Calculated properties

We ran r2SCAN+rVV10 on Mo2Se (P-3m1) (constrained to the Bi2Se lattice) and found that its N(E) within ~0.2 eV of EF is 1.155 states/eV per atom.
When SrYMg4Ir2 (Amm2) is calculated with HSE06, the N(E) within ~0.2 eV of EF is 0.450 states/eV per atom.
As measured, NbN (Fm-3m) at ambient pressure has a band gap of 0 eV (a metal, no gap). We ran LDA on delta′-NbN (P63/mmc) (at 1.5 GPa, started as NiAs type) and found that its calculated Eg is 0.00 eV.
We ran PET-OMAD-S (machine-learned potential) on ordered LiVSe1.5S0.5 (P3m1) (constrained to the Li2Nb2Se3S lattice) and found that its VRH shear modulus G is 38.60 GPa, its Hill-averaged Young's modulus is 92.63 GPa, its elastic tensor component C11 is 125.5 GPa, its elastic tensor component C12 is 31.37 GPa, its elastic tensor component C13 is 17.36 GPa and its elastic tensor component C33 is 89.04 GPa.